First-principles data

compound; symmetry; system; lab value; theory; remark; result
PdPS; Pbcn; -; density = 5.13 g/cm³ (single crystal, directly measured); r²SCAN+rVV10; -; "ρ 5.18 g/cm3; decomposition energy (negative if stable) -60 meV/atom; cohesive energy 4.20 eV atom⁻¹"
niobium(II) sulfide (NbS); P-6m2; -; volume = 15.55 Å³/atom (diffraction); r2SCAN; -; V/N 16 Å³/atom
TiV2Cl6; P-31m; -; -; r²SCAN+U+rVV10; -; ΔHf -1.7 eV atom⁻¹
ZnSi4C4; P-3m1; -; -; r2SCAN; -; V/N 12 Å³/atom
LiZr2RhIrCuSn2; P3m1; -; -; Boltzmann equation in r²SCAN+rVV10; "without scattering by electrons; metallic, and in good metals electrons carry most of the heat; the lattice part leaves out scattering by electrons, so may be too high"; "max-to-min anisotropy ratio of the phonon thermal conductivity at room temperature from r²SCAN BTE calculations 1.14; lattice thermal conductivity along the least conductive direction at room temperature (BTE, r2SCAN) 1.81 W m⁻¹ K⁻¹; mean κ_lat at room temperature obtained by solving the phonon Boltzmann equation with r2SCAN force constants 1.98 W m⁻¹ K⁻¹"
MgAg3; P4/mmm; -; -; r2SCAN; -; ΔHf -0.1 eV atom⁻¹
Sr2Pt; I4/mcm; -; -; r2SCAN; -; "ρ 6.31 g/cm3; decomposition energy (negative if stable) 82 meV/atom; cohesive energy 3.72 eV atom⁻¹; electronic density of states at the Fermi level N(EF) 0.38 per eV per atom"
PbBiTeI3; P-4m2; -; -; r²SCAN+rVV10; -; ΔHf -0.6 eV atom⁻¹
orthorhombic ZnSiN2; Pna21; -; -; HSE06; -; calculated minimum direct band gap 5.16 eV
LiTlSe; P3m1; -; -; r²SCAN+rVV10; -; incompressibility 21 GPa
titanium(II) bromide (TiBr2); P6_3/mmc; without spin polarization; TiBr2 (P-3m1): formation enthalpy = -402 kJ/mol, or -1.389 eV/atom (298.15 K); HSE06+D3; -; ΔHf -1.2 eV atom⁻¹
ScAsTe3; C2/m; temperature: 600, bands: hse06, carriers: holes, doping: 19; -; r²SCAN's bands fitted to HSE06's (with spin-orbit coupling); -; HSE06+SOC band gap of the bands used 0.32 eV
InGa7N8; Cm; -; -; r2SCAN; -; "rigidity modulus 102 GPa; modulus of elasticity 260 GPa"
magnesium germanium nitride (MgGeN2); I-42d; (0 0 1) facet; -; r2SCAN; may be polar; specific surface energy 2.6 J/m2
PtGeO4; I4_1md; -; -; r2SCAN; -; ΔHf -1.2 eV atom⁻¹
YSnS2; R-3m; -; -; r²SCAN+rVV10; -; "intermediate principal plasma energy normalized to the largest 1; solar absorptance of a flat surface 62 %; light transmittance τv of a layer of thickness 200 nm under daylight illumination 3 %; Q_LSP (−ε′/ε″) at 555 nm 0.00; power reflection coefficient at 555 nm 21 %; ΔR between polarizations at 555 nm 21 points"
CdIn2SnP4; I-42m; temperature: 300; -; HSE06; -; "κL along the highest-κL direction (BTE, HSE06, 300 K) 31.46 W m⁻¹ K⁻¹; isotopically pure mean κL at room temperature (HSE06, BTE) 32.28 W m⁻¹ K⁻¹; fraction of the scattering of heat-carrying phonons arising from four-phonon (4ph) processes in an HSE06 Boltzmann transport calculation at room temperature 16.7 %; phonon mean free path at 50% cumulative lattice thermal conductivity at room temperature (BTE, HSE06) 492.4 nm; lattice thermal conductivity along the a axis at room temperature from the Boltzmann transport equation with HSE06 30.79 W m⁻¹ K⁻¹; b-axis lattice thermal conductivity at room temperature (HSE06, phonon BTE) 30.79 W m⁻¹ K⁻¹"
ErHg3; P6_3/mmc; -; -; r2SCAN; -; "r2SCAN plasma frequency 5.52 eV; r2SCAN resistivity of a square wire of width 8 nm at room temperature 39.1 uOhm cm; electrical resistivity due to phonon scattering at 77 K, calculated with Ziman's formula and the r2SCAN functional 5.78 uOhm cm; Drude scattering time τ at room temperature 6.5 fs; temperature coefficient of the phonon-limited resistivity at room temperature in r2SCAN 0.338 % per K; resistivity ratio of the least conductive to the most conductive direction at the r2SCAN level 1.03"
KAl2GeAs; P3m1; -; -; r²SCAN+rVV10; -; "ρ 3.32 g/cm3; decomposition energy (negative if stable) -21 meV/atom; cohesive energy 3.54 eV atom⁻¹"
Co3PtGa5; R3m; (10-17) surface; -; r2SCAN; -; specific surface energy 1.3 J/m2
Mg4B6O12Te; I-43m; (1 0 0) facet; -; r2SCAN; -; specific surface energy 1.4 J/m2
K(BF4)Xe2; I-4; -; -; r²SCAN+rVV10; -; "ρ 2.79 g/cm3; decomposition energy (negative if stable) 88 meV/atom; cohesive energy 3.74 eV atom⁻¹"
spinel indium zinc sulfide; -; -; -; HSE06; -; "hole Fermi surface complexity factor (HSE06) 15.4; mh* in the lightest direction (HSE06) 1.53 m₀; mh* in the heaviest direction (HSE06) 1.53 m₀; HSE06 minimum direct VB1–VB2 splitting near the VBM 0.00 eV; assured p-type complexity factor at the HSE06 level 15.4; assured DOS mass md* for holes from HSE06 9.44 m₀"
thorium oxide telluride (ThOTe); P4/nmm; -; volume = 21.27 Å³/atom (100 K, diffraction); r²SCAN+rVV10; -; V/N 22 Å³/atom